Computed values

HfC2 (#191) by PW91 => average DOS within approximately ±0.2 eV of the Fermi level 0.280 states/eV per atom, average Fermi velocity 8.768 10⁵ m/s
rock-salt ZrN (Fm-3m), +3.6% biaxial strain in the (001) plane by PBEsol => average DOS within approximately ±0.2 eV of the Fermi level 0.341 states/eV per atom, average Fermi velocity 9.833 10⁵ m/s, directionally averaged bare plasma frequency 8.517 eV, intraband plasma energy for polarisation parallel to the basal plane 8.338 eV, bare c-axis plasma frequency ωp,c 8.863 eV, ρ0λ averaged over transport directions 6.924 10⁻¹⁶ Ω m²; vs experiment: ZrN (Fm-3m): plasma energy = 7.35 eV (film, 295 K, Drude-Lorentz fit to published optical spectra)
LaPb3 (#221), external pressure of 2 GPa by PBEsol => average DOS within approximately ±0.2 eV of the Fermi level 0.653 states/eV per atom, G_VRH 27.76 GPa, Hill-averaged Young's modulus 72.81 GPa, C11 88.38 GPa, C12 52.39 GPa, C44 37.12 GPa
ordered Zr0.25Ti0.5Hf0.25N (#99) by PBE => average DOS within approximately ±0.2 eV of the Fermi level 0.401 states/eV per atom
PdAgSnSb (P3m1) by r2SCAN => average DOS within approximately ±0.2 eV of the Fermi level 0.380 states/eV per atom, average Fermi velocity 8.605 10⁵ m/s, G_VRH 23.03 GPa, Hill-averaged Young's modulus 62.92 GPa, C11 107.9 GPa, C12 76.80 GPa
LiCu2P2 (#139) by r²SCAN+rVV10 => average DOS within approximately ±0.2 eV of the Fermi level 0.183 states/eV per atom
YOs2Si2 (#139) by PBE => average DOS within approximately ±0.2 eV of the Fermi level 0.589 states/eV per atom
ZrPt3 (#194) by PBEsol (remark: doubtful) => average DOS within approximately ±0.2 eV of the Fermi level 0.208 states/eV per atom
γ-zirconium monohydride by revPBE => average DOS within approximately ±0.2 eV of the Fermi level 0.537 states/eV per atom, average Fermi velocity 3.082 10⁵ m/s
hexagonal close-packed titanium, biaxially strained by -2.4% in the (0001) plane, cell otherwise fixed by PBE => average DOS within approximately ±0.2 eV of the Fermi level 1.058 states/eV per atom, directionally averaged bare plasma frequency 3.862 eV, intraband plasma energy for polarisation parallel to the basal plane 3.763 eV, bare c-axis plasma frequency ωp,c 4.052 eV, ρ0λ averaged over transport directions 11.58 10⁻¹⁶ Ω m², bulk resistivity × MFP, basal plane 12.94 10⁻¹⁶ Ω m²; vs experiment: unstrained Ti (P63/mmc): plasma energy = 2.52 eV (Drude fit by eye to infrared optical constants)
α-elemental tin, +2% strain along [111], no Poisson relaxation by r2SCAN => average DOS within approximately ±0.2 eV of the Fermi level 0.041 states/eV per atom, energy difference ΔE with respect to the unstrained lattice 3.697 meV/atom, uniaxial tensile stress (negative in compression) 1.602 GPa
Ru3Ni (#187) by r2SCAN => average DOS within approximately ±0.2 eV of the Fermi level 0.919 states/eV per atom, average Fermi velocity 4.232 10⁵ m/s
Ir3Pt (P-6m2) by r2SCAN => average DOS within approximately ±0.2 eV of the Fermi level 1.336 states/eV per atom, average Fermi velocity 4.309 10⁵ m/s
TaWN2 (#187) by PBEsol => average DOS within approximately ±0.2 eV of the Fermi level 0.402 states/eV per atom, average Fermi velocity 5.626 10⁵ m/s, directionally averaged bare plasma frequency 5.957 eV, intraband plasma energy for polarisation parallel to the basal plane 5.936 eV, bare c-axis plasma frequency ωp,c 5.999 eV, ρ0λ averaged over transport directions 8.393 10⁻¹⁶ Ω m²
PtAl4 (I4/mmm) by PBE+rVV10L => average DOS within approximately ±0.2 eV of the Fermi level 0.389 states/eV per atom
CrB-type niobium monoboride by PW91 => average DOS within approximately ±0.2 eV of the Fermi level 0.236 states/eV per atom, average Fermi velocity 5.949 10⁵ m/s